{"formula": "alpha-Ta2C", "xc": "TPSS", "density of electronic states g(E) within roughly 0.2 eV on either side of the Fermi level [states/eV per atom]": 0.242}
{"formula": "ZrN", "sg": "P-62m, no. 189", "case": "same cell size and shape as ZrO", "experiment": "unstrained ZrN (Fm-3m): bulk modulus 248 GPa", "xc": "MACE-MPA-0 (machine-learned potential)", "B0 [GPa]": 214}
{"formula": "RbIr3O6", "sg": "C2/m, no. 12", "xc": "PET-OMat-S (machine-learned potential)", "frequency of the lowest Γ-point optical mode (negative values denote imaginary frequencies) [1/cm]": 52.96}
{"formula": "Br", "sg": "Cmce, no. 64", "experiment": "volume 32.99 Å³/atom (170 K, diffraction)", "xc": "vdW-DF-cx", "atomic volume [Å³ per atom]": 29.3}